| formula | symmetry | system | lab value | functional | remark | result |
|---|---|---|---|---|---|---|
| NaLaBaS₃ | Cmcm | - | - | r²SCAN | - | calculated smallest valence-to-conduction band gap at the same k-point 2.689 eV |
| CeLi₃Sb₂ | P3̄m1 | - | - | HSE | - | calculated band-gap energy 0.25 eV |
| NdLiSe₂ | R3̄m | - | - | HSE | - | calculated band-gap energy 2.14 eV |
| In₂CaAs | P4/mmm | - | - | PET-MAD-S 1.6 (machine-learned potential) | - | second-order elastic constant C44 11.51 GPa; Poisson's ratio (Hill) 0.338; longitudinal sound velocity vl (polycrystalline) 3.243 km/s; speed of sound (shear waves, polycrystal) 1.606 km/s; θD^el 184.8 K |
| PbSbSe₂I | C2/m | external pressure of 4.5 GPa | - | r²SCAN | - | average volume per atom 29.6 Å^3/atom |
| Xe | P63/mmc | - | - | EV93 | doubtful | harmonic mean of the directional hole effective masses 2.411 m0 |
| Al₇Mo₆ | R3̄m | - | - | HSE | - | E_f -0.10 eV atom⁻¹ |
| FeB-type ZrGe | - | external pressure of 2 GPa | - | GGA-PBEsol | - | mean density of states in a window of roughly ±0.2 eV centred on EF 0.233 states/eV per atom |
| NiMnTe₂O₈ | P3̄m1 | - | - | HSE | doubtful: the run may have ended in a false, metastable or unconverged electronic or spin state | average volume per atom 13.2 Å^3/atom |
| Ba2SrPbTe4 | P2/m | - | - | HSE | doubtful | electron effective mass 0.39 m0 |
| InPt₂Zr | P4₂/mmc | - | - | GGA-PBEsol | - | average volume per atom 18.0 Å^3/atom |
| CoRu₃NbTi₃ | P4mm | - | - | LDA+SOC | - | magnetic moment per atom 0.14 μB/atom |
| BiIn₄ | P3̄m1 | +1.2% [0001]/[112̄0] shear strain | - | PBEsol+D3(BJ) | - | mean density of states in a window of roughly ±0.2 eV centred on EF 0.418 states/eV per atom; energy relative to the unstrained structure 0.091 meV per atom; shear component of the stress tensor 0.116 GPa |
| α-cristobalite GeO₂ | - | -1.6% uniaxial deformation along [110] | unstrained GeO2 (P42/mnm): volume 9.22 Å³/atom (diffraction) | r²SCAN | - | average volume per atom 14.6 Å^3/atom |
| K2ZnCoH6 | P-3m1 | - | - | r²SCAN+rVV10 | - | mean density of states in a window of roughly ±0.2 eV centred on EF 0.139 states/eV per atom; spin polarisation of the electronic states near the Fermi level 99.90 %; maximum atom-resolved spin moment 0.782 μB |
| Bi₂O₂Se | I4/mmm | +0.75% [001]/[100] shear strain | - | HISS+SOC | - | calculated band-gap energy 1.16 eV |
| CsIrF6 | R-3m | +1.5% uniaxial strain along [0001] | - | vdW-DF-C09 | - | spin polarisation of the electronic states near the Fermi level -100 %; maximum atom-resolved spin moment 1.167 μB |
| Co₂Sb₃ | R3̄c | - | - | PET-OMat-S (machine-learned potential) | - | lowest zone-center optical phonon frequency (negative if imaginary) 70.33 cm^-1 |
| As₂SSe₂ | R3̄m | - | - | r²SCAN+D3(BJ) | - | unit-cell parameter a 3.710 Å; lattice parameter c 27.64 Å; mass per unit volume 5.139 g/cm3; average distance from each atom to its closest neighbor 2.618 Å; shortest As–X distance (X in the first shell) 2.599 Å; longest As bond length in the first coordination shell 2.692 Å |
| Mo₂LaSiGeC | P4mm | - | - | HISS | - | mean density of states in a window of roughly ±0.2 eV centred on EF 0.259 states/eV per atom |
| GaCu₈Ge₂ | Immm | - | - | r²SCAN | - | bulk modulus B0 130 GPa |
| BaAg2As2 | I4/mmm | +1.6% uniaxial strain along [001] | unstrained BaAg2As2 (I4/mmm): volume 23.02 Å³/atom (295 K, diffraction) | MS-B86bl | - | average volume per atom 23.5 Å^3/atom |
| SmAg2Zn | C2/c | - | - | HSE | - | calculated band-gap energy 0.00 eV |
| C40 TiSi₂ | P6₂22 | +2% biaxial (101̄0) strain at constant perpendicular cell length | - | GGA-PBEsol | - | mean density of states in a window of roughly ±0.2 eV centred on EF 0.415 states/eV per atom; energy relative to the unstrained structure 13.32 meV per atom; mean in-plane stress σ∥ (positive = tensile) 7.646 GPa |
| Mg₄CaBaAs₄ | Cmmm | - | - | HSE | - | E_f -0.97 eV atom⁻¹ |
| Ta₂O₅ | C2/m | - | Ta2O5 (Amm2): band gap 4.0 eV (powder, diffuse reflectance) | r²SCAN | doubtful: it relaxed to a cell whose proportions differ from the given one's by over 8% | calculated smallest valence-to-conduction band gap at the same k-point 3.756 eV |
| Ta3Zr2Fe2 | C2/m | - | - | r²SCAN | - | mean density of states in a window of roughly ±0.2 eV centred on EF 0.818 states/eV per atom |
| FeMn₅Pd₆ | C2/m | - | - | GGA-PBEsol | not the ground state | mean density of states in a window of roughly ±0.4 eV centred on EF 0.768 states/eV per atom; spin polarisation of the electronic states near the Fermi level -39.80 %; maximum atom-resolved spin moment 3.785 μB |
| Ni₄SrBa₃O₈ | Imm2 | +1% axial strain along [001] at fixed cross-section | - | GGA-PBEsol | doubtful: the gap is so narrow that the bands may be inverted | harmonic mean of the directional hole effective masses 1.149 m0 |
| La4SnPTe2 | P2/m | - | - | r²SCAN+SOC | - | E_f -1.65 eV atom⁻¹ |
| Ni₂PtCo₃ | P3m1 | - | - | GGA-PBEsol | - | E_f 0.05 eV atom⁻¹ |
| Cu₂GeSTe₂ | Imm2 | - | - | PET-OMat-S (machine-learned potential) | - | average volume per atom 24.4 Å^3/atom |